DFT results

crystal & space group & case & observed & theory & remark & result \\
\hline
C15 Co₂Ti & - & - & - & EAM (force field) & - & minimum optical phonon frequency ω_min at the Γ point (imaginary modes negative) 64.55 cm^-1 \\
Co₄HfSi₄Zr & C2/m, no. 12 & +2% equibiaxial strain in (010) & - & GGA-PBEsol & - & mean atomic volume 13.4 A^3/atom \\
N₅Sc₄Y & Immm, no. 71 & - & - & r²SCAN & - & calculated band gap 0.38 eV \\
NbSeTe & R3m, no. 160 & fixed MoSeTe cell & - & PBE+D3(BJ) & - & Fermi-level density of states 1.192 states/eV per atom; Fermi-surface average of v_F 2.322 10⁵ m/s \\
AuO₈V₃ & P2₁/m, no. 11 & - & - & r²SCAN & - & largest atomic spin magnetic moment 0.000 μ_B \\
HgPbPt₁₀Si₂ & Pmmm, no. 47 & -1.5% equibiaxial strain in (100) & - & GGA-PBEsol & - & DOS within ~0.4 eV of E_F 0.447 states/eV per atom; energy relative to the unstrained structure 5.279 meV/atom; average of the two in-plane principal stresses (tension taken as positive) -3.520 GPa \\
BaSnO2 & P4mm & -2.25% biaxial strain in the (001) plane & - & r²SCAN & - & mean atomic volume 18.8 A^3/atom \\
MgPb2S2Se & Immm & -3.6% biaxial strain in the (001) plane, other dimensions held & - & PET-MAD-S 1.6 (machine-learned potential) & - & energy relative to the unstrained structure 27.64 meV/atom; average of the two in-plane principal stresses (tension taken as positive) -5.405 GPa \\
cubic BTO & Pm3̄m, no. 221 & - & - & GGA-PBE & - & ΔE (vs. Amm2 phase) 12.08 meV/atom \\
MoSSe & P3m1, no. 156 & - & MoSSe (P3m1): a = 3.25 Å (film, 1 layer, 13 K, STM height profile) & PBE+D3(BJ) & - & lattice parameter along the a axis 3.211 angstrom; c lattice constant 24.83 angstrom; D_calc 6.199 g cm⁻³; mean NN distance 2.454 angstrom \\
Cu₅Pt & Cmmm, no. 65 & - & - & MEAM (force field) & - & mean atomic volume 12.4 A^3/atom \\
1T-titanium diselenide & - & -1% equibiaxial strain in (0001) & - & rev-vdW-DF2 & doubtful: the average over energy may be far from the value at the Fermi level itself, and can even change the other way & DOS within ~0.2 eV of E_F 0.340 states/eV per atom \\
ordered Ga₀.₄Al₀.₆P & Imm2, no. 44 & - & - & RPBE & doubtful: it includes the strain energy of another functional's geometry & formation energy per atom -0.52 eV/atom \\
CdSeTeZn & R3m, no. 160 & -2.4% equibiaxial strain in (101̄0) & - & GGA-PBE & - & minimum optical phonon frequency ω_min at the Γ point (imaginary modes negative) 35.55 cm^-1 \\
ReS₄Se₄W₃ & P3m1, no. 156 & +2% equibiaxial strain in (0001) & - & r2SCAN+D3(BJ) & - & DOS within ~0.4 eV of E_F 0.237 states/eV per atom; energy relative to the unstrained structure 7.834 meV/atom; average of the two in-plane principal stresses (tension taken as positive) 3.425 GPa \\
CuScNF & P3m1 & - & - & WC & - & average electron effective mass 0.56 m0 \\